Task: estimate the M06-SX result for rhombohedral LaY2Al9 (R-3m).
Answer: calculated E_gap 0.00 eV

Task: estimate the HSE06 result for W2O3 (R-3c).
Answer: calculated E_gap 0.00 eV

Q: What does HSE06 give for hexagonal LiMgSb (P63mc)?
A: The calculated E_gap is 1.61 eV.

Task: estimate the HISS result for trigonal Hf2PtSe6 (P-3m1).
Answer: calculated E_gap 0.98 eV

Task: estimate the r²SCAN+D3(BJ)-ATM result for monoclinic Ca3Nb2O8 (C2/m).
Answer: calculated E_gap 4.62 eV

Task: estimate the r2SCAN result for AlB2-type CrB2 (P6/mmm) ([1-100]–[11-20] shear strain: +1.5%).
Answer: calculated E_gap 0.00 eV
In experiments on unstrained CrB2 (P6/mmm), the band gap is 0 eV (a metal, no gap).

Task: estimate the HSE06 result for PdSe2 (P21/c) (at 2 GPa).
Answer: calculated E_gap 0.00 eV
Measurements on PdSe2 (orthorhombic, Pbca) find a band gap of 0.4 eV (polycrystal, thermal gap, p-type).

Task: estimate the r²SCAN+SOC result for NiAs-type SnCu ([0001]–[11-20] shear strain: +4.5%).
Answer: calculated E_gap 0.00 eV

Q: What does vdW-DF3-opt2 give for tetragonal Zr2AuGa (P4/mmm)?
A: The calculated E_gap is 0.00 eV.

Q: What does HSE06 give for RbCu2VS4 (Ama2) (+6.75% shear strain between [100] and [010])?
A: The calculated E_gap is 2.18 eV.
Experimentally, unstrained RbCu2VS4 (Ama2) has a band gap of 1.45 eV (optical measurement).

Task: estimate the r2SCAN result for In3AlP4 (I-42m) (-2.4% biaxial strain in the (100) plane, other dimensions held).
Answer: calculated E_gap 1.90 eV
As measured, In3AlP4 (alloy, P63mc) has a band gap of 2.05 eV (nanostructure, 300 K, cathodoluminescence).

Task: estimate the r2SCAN result for BaRuAs (P4/nmm) (+2% biaxial strain in the (001) plane).
Answer: calculated E_gap 0.00 eV

Q: What does HSE06 give for triclinic Mg2V2O7 (ε = +1.6% along [100], all other strain components zero)?
A: The calculated E_gap is 4.31 eV.

Q: What does SCAN give for hexagonal BaFBr (P-6m2)?
A: The calculated E_gap is 5.03 eV.
In experiments on BaFBr (P4/nmm), the band gap is 8.3 eV (excitation spectrum threshold).

Task: estimate the HSE06 result for Sr2WO5 (C2/c) (+2.4% biaxial strain in the (001) plane).
Answer: calculated E_gap 3.72 eV
Experimentally, unstrained Sr2WO5 (Pna21) has a band gap of 4.0 eV (powder, UV-vis diffuse reflectance).

Q: What does PBEsol give for cubic Cu4SnBi (F-43m)?
A: The calculated E_gap is 0.00 eV.

Task: estimate the HISS result for tetragonal Au2Cu2TiS4 (I-42m) (in the Ag2Cu2TiS4 lattice).
Answer: calculated E_gap 2.22 eV

Task: estimate the r2SCAN result for tetragonal W2MoNi (P4/mmm).
Answer: calculated E_gap 0.00 eV

Task: estimate the HSE06 result for antiperovskite Lu3AlC (Pm-3m).
Answer: calculated E_gap 0.00 eV

Task: estimate the HSE06 result for tetragonal HfTiO4 (P-421m).
Answer: calculated E_gap 3.94 eV
Measurements on HfTiO4 (orthorhombic, Pbcn) find an optical gap of 3.42 eV (film, annealed, indirect allowed transition, XPS Hf:Ti 0.38:0.62, optical absorption).

Q: What does HSE06 give for Mn3HgSe2Te2 (P3m1) (remark: not the ground state)?
A: The calculated E_gap is 1.04 eV.

Task: estimate the LDA result for tetragonal HfOTe (P4/nmm).
Answer: calculated E_gap 0.77 eV

Task: estimate the HSEsol+SOC result for rhombohedral LuLaO2 (R-3m).
Answer: calculated E_gap 0.00 eV

Q: What does r2SCAN give for CoNi3Ag2 (P2/m)?
A: The calculated E_gap is 0.00 eV.